DFT (r2SCAN) run on ZnSnP2 (P-4m2) (remark: without LO-TO splitting) finished: maximum zone-center phonon frequency (no LO-TO splitting) = 336 1/cm
CHGNet 0.3.0 (machine-learned potential) run on VIr3 (Pm-3m), at 6 GPa (remark: without LO-TO splitting) finished: maximum zone-center phonon frequency (no LO-TO splitting) = 182 1/cm
hybrid DFT (HSE06) run on thortveitite-type In2Ge2O7 (C2/m) (remark: doubtful: the result may have an error that comes from the set-up or the analysis; without LO-TO splitting) finished: maximum zone-center phonon frequency (no LO-TO splitting) = 1030 1/cm
SevenNet-l3i5 (machine-learned potential) run on Cu2PdHf2 (I4/mmm) (remark: without LO-TO splitting) finished: maximum zone-center phonon frequency (no LO-TO splitting) = 194 1/cm
rVV10 run on RuNiMgGa (F-43m) (remark: without LO-TO splitting) finished: maximum zone-center phonon frequency (no LO-TO splitting) = 318 1/cm
DFT (r2SCAN) run on TaCo2In (Fm-3m) (remark: without LO-TO splitting) finished: maximum zone-center phonon frequency (no LO-TO splitting) = 217 1/cm
HSE03 run on τ-AlMn (P4/mmm) (remark: doubtful; without LO-TO splitting) finished: maximum zone-center phonon frequency (no LO-TO splitting) = 271 1/cm
DFT (PBEsol) run on Ge13C (I-4m2), +2% biaxial strain in the (001) plane, other dimensions held (remark: without LO-TO splitting) finished: maximum zone-center phonon frequency (no LO-TO splitting) = 425 1/cm
PET-OMat-S (machine-learned potential) run on RuFe5 (Cmmm) (remark: without LO-TO splitting) finished: maximum zone-center phonon frequency (no LO-TO splitting) = 292 1/cm
r²SCAN+D3(BJ) run on In4S3SeTe2 (R3m) (remark: without LO-TO splitting) finished: maximum zone-center phonon frequency (no LO-TO splitting) = 270 1/cm
DFT (PBEsol) run on Ba2CuO3 (Immm), +1% uniaxial strain along [001], other dimensions held (remark: without LO-TO splitting) finished: maximum zone-center phonon frequency (no LO-TO splitting) = 454 1/cm
GFN1-xTB (tight binding) run on rock-salt TiN (Fm-3m), -1% biaxial strain in the (111) plane (remark: without LO-TO splitting) finished: maximum zone-center phonon frequency (no LO-TO splitting) = 296 1/cm
PET-OMat-S (machine-learned potential) run on ScGa4AlP6 (P3m1) (remark: without LO-TO splitting) finished: maximum zone-center phonon frequency (no LO-TO splitting) = 439 1/cm
PET-OMat-S (machine-learned potential) run on CdAu2I4 (P-42m), on the lattice of Ag2CdI4 (remark: without LO-TO splitting) finished: maximum zone-center phonon frequency (no LO-TO splitting) = 125 1/cm
DFT (r2SCAN) run on Sr2Cr3As2O2 (I-4m2), -2% biaxial strain in the (001) plane (remark: without LO-TO splitting) finished: maximum zone-center phonon frequency (no LO-TO splitting) = 546 1/cm
SevenNet-0 (machine-learned potential) run on Au2LiNaF8 (C2/m), +1.2% biaxial strain in the (001) plane (remark: without LO-TO splitting) finished: maximum zone-center phonon frequency (no LO-TO splitting) = 552 1/cm
hybrid DFT (HSE06) run on TlPbKBr6 (P312) (remark: without LO-TO splitting) finished: maximum zone-center phonon frequency (no LO-TO splitting) = 147 1/cm
GFN1-xTB (tight binding) run on In4PAs2Sb (R3m) (remark: without LO-TO splitting) finished: maximum zone-center phonon frequency (no LO-TO splitting) = 326 1/cm
EAM (force field) run on L12 FeNi3 (Pm-3m), -3% uniaxial strain along [110] (remark: without LO-TO splitting) finished: maximum zone-center phonon frequency (no LO-TO splitting) = 330 1/cm
DFT (PBEsol) run on Ga2InSbAs4 (Pmm2), on the lattice of InGa2AlAs4 (remark: without LO-TO splitting) finished: maximum zone-center phonon frequency (no LO-TO splitting) = 281 1/cm
DFT (r2SCAN) run on BAl6P6As (R3m) (remark: without LO-TO splitting) finished: maximum zone-center phonon frequency (no LO-TO splitting) = 710 1/cm
DFT (r2SCAN) run on In4AsPSb2 (Cm), +2.4% shear strain between [010] and [100] (remark: without LO-TO splitting) finished: maximum zone-center phonon frequency (no LO-TO splitting) = 301 1/cm
sX-LDA run on AuCN (P6mm) (remark: without LO-TO splitting) finished: maximum zone-center phonon frequency (no LO-TO splitting) = 2442 1/cm [measured: highest zone-centre phonon = 2236 cm⁻¹ (powder, infrared spectroscopy)]
DFT (r2SCAN) run on Al2Se3 (Cc), +2% biaxial strain in the (001) plane (remark: without LO-TO splitting) finished: maximum zone-center phonon frequency (no LO-TO splitting) = 420 1/cm